{"formula": "MgTaPt2", "sg": "P4/mmm", "xc": "DFT-r2SCAN", "average DOS within approximately ±0.2 eV of the Fermi level [states/eV per atom]": 0.348, "mean Fermi speed [10⁵ m/s]": 6.899, "Hill shear modulus [GPa]": 93.82, "Young's modulus E in the Hill approximation [GPa]": 240.0, "single-crystal elastic constant C11 [GPa]": 336.3, "single-crystal elastic constant C12 [GPa]": 90.12}
{"formula": "PtPd3", "sg": "P-6m2", "xc": "DFT-r2SCAN", "crystallographic density D_x [g/cc]": 14.16, "average distance from each atom to its closest neighbor [Å]": 2.739, "cell parameter a [Å]": 2.739, "cell parameter along the c axis [Å]": 9.283, "mean Pd-site bond distance (CN = 12) [Å]": 2.772}
{"formula": "RbMgSbI6", "sg": "P312", "case": "at 2 GPa", "xc": "DFT-PBEsol", "calculated E_gap [eV]": 2.19}
{"formula": "Cu2TeI3Br3", "sg": "P1", "xc": "vdW-DF2", "formation energy from the elements [eV per atom]": -0.51}
{"formula": "CaInVF6", "sg": "P312", "case": "ε_[0001] = -2.25%, uniaxial", "xc": "DFT-HSE06", "calculated E_gap [eV]": 3.39}
{"formula": "Li2BiSbO4", "sg": "P2/m", "xc": "r2SCAN+D3(BJ)", "formation energy from the elements [eV per atom]": -1.34}
{"formula": "ZnGa2Te4 (zinc gallium telluride)", "sg": "P-42m", "xc": "DFT-HSE06", "cell parameter a [Å]": 5.945, "cell parameter along the c axis [Å]": 6.081, "crystallographic density D_x [g/cc]": 5.527, "average distance from each atom to its closest neighbor [Å]": 2.651, "measured": "ZnGa2Te4 (defect chalcopyrite, I-4): density 5.67 g/cm³ (structure assignment uncertain)"}
{"formula": "Ir2CuGa", "sg": "Fm-3m", "xc": "DFT-PBEsol", "average DOS within approximately ±0.2 eV of the Fermi level [states/eV per atom]": 0.999, "mean Fermi speed [10⁵ m/s]": 3.721, "Hill shear modulus [GPa]": 97.10, "Young's modulus E in the Hill approximation [GPa]": 258.9, "single-crystal elastic constant C11 [GPa]": 332.2, "single-crystal elastic constant C12 [GPa]": 222.3}
{"formula": "Cu2GaAl2", "sg": "P-3m1", "xc": "r2SCAN+D3(BJ)", "formation energy from the elements [eV per atom]": -0.13}
{"formula": "B2 TiRu", "sg": "Pm-3m", "xc": "PET-OMat-S (machine-learned potential)", "formation energy from the elements [eV per atom]": -0.75, "measured": "formation enthalpy -154 kJ/mol (by calorimetry)"}
{"formula": "RuIr2Cu", "sg": "P4/mmm", "xc": "PBEsol+DMFT", "long-time d-shell moment in the paramagnet (maximum over sites) [μB]": 0.146, "maximum short-time (τ = 0) d-shell moment [μB]": 1.587, "QP mass enhancement": 1.076}
{"formula": "Hf2N (dihafnium nitride)", "sg": "I4_1/amd", "case": "in the unit cell of Ti2N", "xc": "DFT (LDA)", "average DOS within approximately ±0.2 eV of the Fermi level [states/eV per atom]": 0.410}
{"formula": "MgTa2O6 (magnesium ditantalate)", "sg": "C2/m", "xc": "AM05", "calculated E_gap [eV]": 4.49, "measured": "MgTa2O6 (P42/mnm): band gap 4.28 eV (absorption edge in optical transmission)"}
{"formula": "NbMo2Cu", "sg": "Ama2", "xc": "PET-OMAD-S (machine-learned potential)", "bulk elastic modulus [GPa]": 200}
{"formula": "LaPdP", "sg": "I4_1md", "xc": "DFT-r2SCAN", "atomic volume [Å3/atom]": 21.3}
{"formula": "Zr2CuGe", "sg": "P4/mmm", "xc": "rSCAN", "average DOS within approximately ±0.2 eV of the Fermi level [states/eV per atom]": 0.713, "mean Fermi speed [10⁵ m/s]": 3.211}
{"formula": "Pt3CuAl2", "sg": "P3m1", "case": "ε_biax = +1.2% in the (0001) plane", "xc": "DFT-PBEsol", "average DOS within approximately ±0.2 eV of the Fermi level [states/eV per atom]": 0.488, "energy relative to the unstrained structure [meV per atom]": 3.564, "direction-averaged in-plane stress σ_ip (positive for tension) [GPa]": 3.152}
{"formula": "AuAsO4", "sg": "C2/c", "xc": "DFT-r2SCAN", "crystallographic density D_x [g/cc]": 6.054, "average distance from each atom to its closest neighbor [Å]": 1.757, "cell parameter a [Å]": 8.062, "cell length b [Å]": 5.851, "cell parameter along the c axis [Å]": 7.858, "conventional unit cell angle β [degrees]": 96.27}
{"formula": "Cd5HgZn2Te8", "sg": "P3m1", "xc": "Stillinger-Weber (force field)", "Hill shear modulus [GPa]": 19.35, "Young's modulus E in the Hill approximation [GPa]": 50.88, "single-crystal elastic constant C11 [GPa]": 76.12, "single-crystal elastic constant C12 [GPa]": 34.30, "single-crystal elastic constant C13 [GPa]": 29.49, "single-crystal elastic constant C33 [GPa]": 72.87}
{"formula": "Al2B", "sg": "P-3m1", "xc": "optB86b-vdW", "atomic volume [Å3/atom]": 12.8}
{"formula": "HfZrTiS6", "sg": "Cm", "xc": "DFT (LDA)", "calculated E_gap [eV]": 0.35}
{"formula": "SrAg2Y", "sg": "Fm-3m", "xc": "DFT-r2SCAN", "remark": "doubtful: two programs disagree under PBEsol", "dimensionless electron–phonon coupling λ_el-ph": 0.487}
{"formula": "L12 ScIr3", "xc": "DFT-PBEsol", "average DOS within approximately ±0.2 eV of the Fermi level [states/eV per atom]": 1.025, "mean Fermi speed [10⁵ m/s]": 4.074, "direction-averaged Drude plasma frequency [eV]": 6.650, "orientation-averaged ρλ product [10⁻¹⁶ Ω m²]": 5.947}
{"formula": "rhombohedral dibismuth tritelluride", "case": "ε_[1-100] = -2.4%, uniaxial", "xc": "PET-OMat-S+D3(BJ) (machine-learned potential)", "atomic volume [Å3/atom]": 33.6, "measured": "unstrained Bi2Te3 (R-3m): volume 33.87 Å³/atom (diffraction)"}